Calculations on InZnY₂ (space group P4/mmm, No. 123) with r²SCAN yield a cell length a of 3.635 Å, a length of lattice vector c of 7.417 Å, a mass density of 6.067 g cm⁻³, a ⟨d_NN⟩ of 3.133 Å, a shortest Y–neighbor distance in the first coordination shell of 3.095 Å and a d_max from Y to its first coordination shell of 3.970 Å.
With GGA-PBEsol, we obtain for Ga2AlAsSb2 (space group I-4m2) (-1% uniaxial strain along [110]) a cell length a of 5.306 Å, a length of lattice vector c of 9.043 Å, a mass density of 6.325 g cm⁻³, a ⟨d_NN⟩ of 2.732 Å, a shortest Ga–neighbor distance in the first coordination shell of 2.719 Å and a d_max from Ga to its first coordination shell of 2.858 Å.
With r²SCAN, we obtain for SrNiCuZn (space group R3m) a cell length a of 4.185 Å, a length of lattice vector c of 15.72 Å, a mass density of 5.750 g cm⁻³ and a ⟨d_NN⟩ of 2.560 Å.
With r²SCAN, we obtain for PdSr₃Ba (space group Pm3̄m, No. 221) a cell length a of 6.154 Å, a mass density of 3.610 g cm⁻³ and a ⟨d_NN⟩ of 3.332 Å.
With r2SCAN+D3(BJ), we obtain for PtSnTiSe₆ (space group P3m1, No. 156) (biaxially strained by +2.4% in the (0001) plane) a cell length a of 3.793 Å, a length of lattice vector c of 17.12 Å, a mass density of 6.501 g cm⁻³, a ⟨d_NN⟩ of 2.612 Å, a shortest Sn–neighbor distance in the first coordination shell of 2.701 Å and a d_max from Sn to its first coordination shell of 2.706 Å.
With r²SCAN, we obtain for orthorhombic SnTi₃ a cell length a of 5.733 Å, a unit-cell parameter b of 10.49 Å, a length of lattice vector c of 4.735 Å, a mass density of 6.117 g cm⁻³ and a ⟨d_NN⟩ of 2.818 Å. As measured, SnTi3 (Cmcm) has a = 5.87, b = 10.37, c = 4.76 Å (93 K, powder X-ray diffraction, on the paper's own axes). As measured, SnTi3 (P63/mmc) has a density of 6 g/cm³.
Calculations on NaYOsH6 (space group F-43m) (at 12 GPa) with r²SCAN yield a cell length a of 6.737 Å, a mass density of 6.694 g cm⁻³, a ⟨d_NN⟩ of 1.848 Å, a shortest Os–neighbor distance in the first coordination shell of 1.696 Å, a d_max from Os to its first coordination shell of 1.696 Å and a ΔV/V of -11.94 %.
Calculations on GaPOS3 (space group P1) (+1.2% uniaxial strain along [001]) with r²SCAN yield a cell length a of 5.282 Å, a unit-cell parameter b of 5.626 Å, a length of lattice vector c of 5.747 Å, a mass density of 2.772 g cm⁻³, a ⟨d_NN⟩ of 1.856 Å and a shortest S–neighbor distance in the first coordination shell of 2.043 Å.